DFT results

GGA-PBE run on TiIrO4 in Pmmm, uniaxially strained by -1% along [010] finished: maximum first-shell O–neighbour separation r_max = 2.015 Å, average transverse strain = 0.161 %
GGA-PBE run on VO in I-4m2 finished: mean density of states in a window of roughly ±0.4 eV centred on EF = 0.837 states/eV per atom
PET-MAD-S 1.6+D3(BJ) (machine-learned potential) run on KNaSe in P4/nmm finished: isotropic shear modulus μ (Hill approximation) = 10.95 GPa, polycrystalline Young's modulus (Hill) = 28.18 GPa, elastic modulus C11 = 37.47 GPa, elastic modulus C12 = 14.63 GPa, elastic modulus C13 = 13.24 GPa, elastic modulus C33 = 41.21 GPa
GFN1-xTB (tight binding) run on TiPtS2Se2 in P-3m1, +2% biaxial strain in the (0001) plane (remark: doubtful: it relaxed to a cell whose proportions differ from the given one's by over 8%) finished: mean density of states in a window of roughly ±0.2 eV centred on EF = 0.816 states/eV per atom, strain energy per atom = 4.474 meV/atom, average in-plane stress (tensile positive) = 2.028 GPa
r²SCAN run on MnP-type NiSi, +2.25% [010]/[100] shear strain finished: calculated band-gap energy = 0.00 eV; vs experiment: unstrained NiSi (Pnma): band gap = 0 eV (a metal, no gap)
r²SCAN+rVV10 run on ZrPI in P3m1 finished: average volume per atom = 28.0 A^3/atom
GGA-PBE run on Cs5RbI6 in P2/m finished: bulk modulus K = 10 GPa
AM05 run on ordered Sn0.625Si0.375 in Cm, +2.25% [010]/[001] shear strain finished: calculated band-gap energy = 0.00 eV
LDA run on SnSiGe2 in R3m, +0.8% biaxial strain in the (0001) plane finished: a = 4.120 Å, cell parameter along the c axis = 40.04 Å, crystallographic density Dx = 4.945 g/cm^3, mean nearest-neighbour distance = 2.465 Å, shortest bond length from Ge to its first coordination sphere = 2.376 Å, maximum first-shell Ge–neighbour separation r_max = 2.627 Å
GGA-PBE run on Hf2Ti2Ni4Si7 in I4/mmm finished: magnetic moment per atom = 0.00 Bohr magnetons per atom
GGA-PBE run on defect chalcopyrite ZnAl2Se4 finished: crystallographic density Dx = 4.154 g/cm^3, mean nearest-neighbour distance = 2.435 Å, a = 5.629 Å, cell parameter along the c axis = 10.98 Å, average Al-site bond length (4 nearest neighbors) = 2.425 Å; vs experiment: density = 4.37 g/cm³ (direct experimental density, not x-ray), a = 5.556, c = 10.89 Å (powder X-ray diffraction)
GGA-PBE run on CdZnSSe in P3m1, biaxial ε∥ = +1.5%, (11-20) plane finished: conduction-band effective mass = 0.09 m0
PW91+U run on ordered W0.75Mo0.25O3 in P4, biaxial ε∥ = -1%, (001) plane (remark: doubtful) finished: conduction-band effective mass = 0.29 m0
GW (G0W0 from PBE) run on B1 CsI, biaxial ε∥ = +1.5%, (001) plane finished: calculated smallest valence-to-conduction band gap at the same k-point = 5.891 eV; vs experiment: unstrained CsI (Pm-3m): band gap = 6.1 eV (300 K, Tl-activated scintillator)
AM05 run on CTiO4 in F-43m finished: Poisson's ratio (Voigt–Reuss–Hill average) = 0.382, longitudinal wave velocity of the polycrystalline aggregate = 9.406 km/s, transverse elastic wave velocity in the polycrystal = 4.106 km/s, Debye temperature from elastic wave velocities = 543.7 K
GGA-PBEsol run on ordered Sc0.5Ga0.5N in P-4m2, uniaxially strained by +4.5% along [100] finished: conduction-band effective mass = 0.29 m0
GGA-PBE run on TiMoRu2 in P4/mmm, on the lattice of TiNbRu2 finished: mean density of states in a window of roughly ±0.2 eV centred on EF = 0.870 states/eV per atom, average Fermi velocity = 3.407 10⁵ m/s
GGA-PBE run on Co21B6Sb2 in Fm-3m finished: a = 10.54 Å; vs experiment: a = 10.595 Å (Cr23C6 type (tau))
HSE06@PBE run on AsAl2BN4 in Cm, at 6 gigapascals finished: calculated band-gap energy = 1.56 eV
RPBE run on cubic perovskite KBiO3, at 2 gigapascals finished: electronic density of states at the Fermi level N(EF) = 0.429 states/eV per atom
LDA run on CdI2-type HfSe2, biaxial ε∥ = +3%, (0001) plane finished: strain energy per atom = 18.95 meV/atom, average in-plane stress (tensile positive) = 4.134 GPa
r²SCAN+rVV10 run on ordered Cd0.5Hg0.5S in P3m1 (remark: without LO-TO splitting) finished: highest optical phonon frequency at Γ = 296 cm⁻¹
GGA-PBE run on Ag2InSn in P-6m2, +1.5% uniaxial strain along [0001], other dimensions held (remark: doubtful) finished: average Fermi velocity = 9.284 10⁵ m/s
PBE+D3(BJ) run on TaNb2Se6 in C2/m, biaxial ε∥ = -3%, (001) plane finished: mean density of states in a window of roughly ±0.2 eV centred on EF = 0.409 states/eV per atom, strain energy per atom = 21.25 meV/atom, average in-plane stress (tensile positive) = -5.574 GPa